Simulation summary

compound, space group, theory, remark, average volume per atom [Å^3/atom], experimental value
CoPd3Zn4, No. 123, SOGGA, -, 13.0, -
CoPtNi3, R3m, DFT (PBEsol), -, 11.6, -
lanthanum aluminate, No. 15, SevenNet-l3i5 (machine-learned potential), -, 14.7, LaAlO3 (Pm-3m): volume 11.11 Å³/atom (diffraction)
Ti2TaMoCo12, No. 42, DFT (r2SCAN), doubtful, 11.9, -
Ru8CoRhNi6, No. 8, DFT (r2SCAN), -, 12.4, -
CoPt4Ni4, No. 139, DFT (r2SCAN), -, 13.0, -
TaSn2S3Te3, No. 8, r2SCAN+D3(BJ), -, 27.7, -
In5GaAl2N4P4, Pm, DFT (r2SCAN), -, 18.4, -
Ca6NiAs2, No. 189, DFT (PBEsol), -, 25.7, -
NbW6, No. 12, DFT (PBEsol), -, 15.9, -
Re4FeSi3, No. 140, DFT (r2SCAN), -, 13.1, -
YIr2P2, No. 129, PET-MAD-S 1.6 (machine-learned potential), -, 16.0, -
Ca3Ag2Zn, No. 123, PET-MAD-S 1.6 (machine-learned potential), -, 24.8, -
NaLuSO, No. 43, DFT (PBEsol), doubtful: the cell's symmetry or starting geometry may have kept it from a lower structure, 16.8, -
Ru3Co, No. 194, SevenNet-l3i5 (machine-learned potential), -, 13.2, -
Rb2TeO2F4, No. 12, SevenNet-l3i5 (machine-learned potential), -, 18.4, -
AuCoO2, No. 166, r2SCAN+rVV10, -, 10.8, -
Ce2SO3, Pn-3m, hybrid DFT (HSE06), -, 15.7, -
TiRhPtAu, No. 119, DFT (r2SCAN), -, 15.3, -
MoWRu5Cu, Amm2, PET-OMAD-S (machine-learned potential), -, 13.6, -
B2CSe, No. 122, DFT (PBEsol), -, 9.7, -
Cs2NiPo2, No. 71, DFT (PBEsol), -, 38.0, -
Mg5ZnGe3O12, P1, SevenNet-l3i5 (machine-learned potential), -, 13.8, -
VPt5Ni6, Immm, PET-OMat-S (machine-learned potential), -, 13.0, -